First-principles data

hexagonal Mg6CuGa2 (No. 189) | r²SCAN | V/N: 18.9 Å^3/atom
rhombohedral BaIrNiZn (No. 160) | r²SCAN | V/N: 21.8 Å^3/atom
monoclinic ordered Sn0.25Si0.125Ge0.625 (No. 8) | vdW-DF2 | V/N: 28.9 Å^3/atom
NiCu2 (C2/m) | r²SCAN | V/N: 11.0 Å^3/atom
Sc2ZrCu3 (P4/mmm) | DFT-LDA | V/N: 16.1 Å^3/atom
tetragonal Pb4CGe3 (No. 115), +1.5% equibiaxial strain in (001) | r²SCAN | V/N: 28.7 Å^3/atom
TiW (Imma) | GGA-PBEsol | V/N: 15.8 Å^3/atom
orthorhombic PtNiGeSi (No. 31) | GGA-PBEsol | V/N: 14.1 Å^3/atom
tetragonal Ge (No. 139) | GFN1-xTB (tight binding) | V/N: 25.5 Å^3/atom [measured: Ge (Fd-3m): volume = 22.63 Å³/atom (298 K, diffraction)]
Pt (R-3m) | EAM (force field) | V/N: 15.2 Å^3/atom [measured: Pt (Fm-3m): volume = 15.09 Å³/atom (diffraction)]
hexagonal Si5C (No. 187), -1% uniaxial deformation along [1-100] | HSE | V/N: 16.5 Å^3/atom
Au2GeSSe2 (Cmc21) | PET-OMat-S (machine-learned potential) (remark: doubtful: it relaxed to a cell whose proportions differ from the given one's by over 8%) | V/N: 31.0 Å^3/atom